1. Sr3Ga2O6 in R-3c, No. 167: HSEsol computed band gap E_g 4.57 eV
2. Li2AgF4 in P21/c, No. 14: HSE06 computed band gap E_g 2.89 eV
3. CsPrHgSe3 in Cmcm: r2SCAN+rVV10 (remark: 4f levels left out) computed band gap E_g 1.72 eV
4. triclinic CaSi2O5: r2SCAN computed band gap E_g 5.86 eV
5. Ba4SbAsO in I4mm: G0W0 with spin-orbit coupling computed band gap E_g 1.41 eV
6. ThNI (thorium nitride iodide) in P4/nmm, No. 129: HSE06 computed band gap E_g 3.72 eV
7. BaZnO2 in Cmcm: DD-r2SCANH with spin-orbit coupling computed band gap E_g 4.96 eV
8. Ag2HgGeS4 in Pc: an optimally tuned hybrid with spin-orbit coupling computed band gap E_g 1.75 eV
9. Rb2TiO3 (rubidium metatitanate) in Cmce, No. 64: r2SCAN computed band gap E_g 4.46 eV
10. HgZn3O4 in Pmn21, No. 31: DD-RSH-CAM with spin-orbit coupling computed band gap E_g 1.67 eV
11. Rb2Li2SiO4 in P-1, No. 2: HSE06 computed band gap E_g 5.73 eV
12. melilite-type Nd2Be2SiO7: DD-r2SCANH (remark: 4f levels left out) computed band gap E_g 8.11 eV
13. Sc2Zr5O13 in R3, No. 146: HSE06 computed band gap E_g 5.45 eV
14. Sr5Au2O8 in I4/mmm, No. 139: HSE06 computed band gap E_g 2.97 eV
15. CNSF5 in Pnma, No. 62: DD-r2SCANH computed band gap E_g 11.19 eV
16. Zn17RhW18N36 in C2/m, No. 12: r2SCANh computed band gap E_g 0.73 eV
17. zinc-blende aluminium arsenide: evGW0 computed band gap E_g 2.51 eV [observed: band gap = 2.16 eV (cubic, indirect)]
18. FeSbS in P21/c, No. 14: G0W0 with spin-orbit coupling computed band gap E_g 0.92 eV
19. MgGaO(BO3) in Pnma, No. 62: HSE06 computed band gap E_g 5.30 eV
20. Ba8Ti3Nb4O24 in P3m1, No. 156: HSE06 computed band gap E_g 3.56 eV
21. Mg24Ni7FeO32 in Pm-3m: r2SCAN+U computed band gap E_g 2.31 eV
22. MgCdTeSe in R3m, No. 160: an optimally tuned hybrid with spin-orbit coupling computed band gap E_g 2.07 eV
23. TiTaSbO6 in Cc, No. 9: HSE06 computed band gap E_g 3.71 eV
24. Sr2SF2 in P-3m1, No. 164: DD-r2SCANH with spin-orbit coupling computed band gap E_g 5.98 eV
25. γ-calcium orthosilicate in Pnma, No. 62: HSE06 computed band gap E_g 5.92 eV
26. LiAg7Cd4Si4Te8Se8 in P1, No. 1: G0W0 with spin-orbit coupling computed band gap E_g 1.47 eV
27. Ga16Sn7TcO32 in Cm: HSE06 computed band gap E_g 2.80 eV
28. Ru2O5 in C2/c, No. 15: r2SCAN computed band gap E_g 0.00 eV
29. G-La2Si2O7 in P21/c: DD-r2SCANH with spin-orbit coupling computed band gap E_g 8.50 eV
30. SiO2 in Pm-3m: r2SCAN computed band gap E_g 6.37 eV [observed: SiO2 (phase not stated): band gap = 9.0 eV (300 K)]
31. Gd2HfO5 in Cmcm, No. 63: HSE06 computed band gap E_g 5.44 eV
32. Sr2YTaO6 (strontium yttrium tantalate) in I4/m, No. 87: r2SCAN computed band gap E_g 4.44 eV [observed: Sr2YTaO6 (P21/c): optical gap = 4.7 eV (at room temperature, from the onset of optical absorption)]